First-principles data

LDA gives SnGeSi4 in P3m1, No. 156 (+1.6% uniaxial strain parallel to [0001]) a theoretical band-gap energy of 0.00 eV.
PBEsol predicts that YAlWO6 in P312, No. 149 has a bulk modulus K of 166 GPa.
HSE06 gives Al3B2N5 in R3m, No. 160 a theoretical band-gap energy of 4.34 eV.
PBEsol gives BeZn3Te4 in P-43m, No. 215 a static k value of 10.8.
SevenNet-l3i5 (machine-learned potential) gives HfIr2Ga in Fmmm a volume of 15.8 A^3/atom.
MACE-MPA-0 (machine-learned potential) predicts that Hf2Sn in I4/mcm has a bulk modulus K of 116 GPa.
HSE06 gives Ag2AuIn in P4/mmm a volume of 18.5 A^3/atom.
PBEsol gives Pb2MgSSe2 in Imm2, No. 44 a m_h* (harmonic average over directions) of 0.205 m_e.
r²SCAN gives AsGa2Al2N5 in R3m a DOS near E_F (about ±0.2 eV) of 0.470 states/eV per atom.
GLLB-SC predicts that ordered Al0.25In0.75P in P-43m, No. 215 (-3% uniaxial strain parallel to [111]) has a theoretical minimum direct band gap of 2.154 eV. Measurements on Al0.25In0.75P (alloy, P63mc) find a band gap of 2.05 eV (nanostructure, 300 K, cathodoluminescence).
optB88-vdW predicts that Al2GaAs3 in R3 has a m_h* (harmonic average over directions) of 0.181 m_e.
LDA gives Rb2K2Sr3CaSb4 in Fmm2, No. 42 (remark: doubtful: it includes the strain energy of another functional's geometry) a formation energy referenced to the P4mm phases of RbKCa2Sb2 and RbKSr2Sb2 of 2.819 meV per atom.
PET-OMAD-S (machine-learned potential) predicts that BaPdCdGa in R3m (-1% uniaxial strain along [0001]) has a lowest ω_opt(Γ) (< 0 if imaginary) of 62.68 cm^-1.
HSE06 gives B3P2Sb in Imm2, No. 44 a theoretical band-gap energy of 1.19 eV.
PBEsol predicts that NiAlGe in F-43m (+2.4% uniaxial strain along [110], other dimensions held) (remark: without LO-TO splitting) has a maximum zone-center phonon frequency (no LO-TO splitting) of 285 cm^-1.
RPA@r²SCAN predicts that ordered Mg0.75Zn0.25O in P4/mmm, No. 123 has an E_form of -2.71 eV/atom.
r²SCAN+D3(BJ)-ATM gives Sr2HfZrO6 in Cm, No. 8 (remark: doubtful) a m_h* (harmonic average over directions) of 3.005 m_e.
PBEsol predicts that Pt2RhAl in P4/mmm, No. 123 has a volume of 14.2 A^3/atom.
HSE06 predicts that Ba2Ag in I4/mcm has a theoretical band-gap energy of 0.00 eV.
r²SCAN gives InAlPSb in Pmm2, No. 25 a volume of 27.1 A^3/atom.
r²SCAN gives LiScTe2 in P3m1, No. 156 (remark: doubtful) an isotropic average of the lattice thermal conductivity tensor at room temperature of 5.638 W/(m K), a κ_ph(300 K) perpendicular to the c axis of 7.025 W/(m K), a lattice thermal conductivity parallel to c (300 K) of 2.865 W/(m K) and a mean phonon thermal conductivity κ_ph at room temperature, excluding phonon-isotope scattering of 5.736 W/(m K).
vdW-DF-cx gives Fe5NiGa2 in I4/mmm, No. 139 a DOS near E_F (about ±0.2 eV) of 0.692 states/eV per atom, a DOS spin polarization near E_F of -53.07 % and a largest single-site spin moment (m_max) of 2.428 μ_B.
PBEsol predicts that ZrTiSi in I4/mmm, No. 139 ((001)-plane biaxial strain: +2.4%) has a volume of 17.7 A^3/atom.
r²SCAN gives Mn3GaN in Pm-3m, No. 221 a DOS near E_F (about ±0.2 eV) of 0.604 states/eV per atom, a DOS spin polarization near E_F of -22.15 % and a largest single-site spin moment (m_max) of 3.299 μ_B. Measurements on Mn3GaN (Pm-3m) find an ordered moment of 2.34 μB (cubic, for Mn, 4.2 K).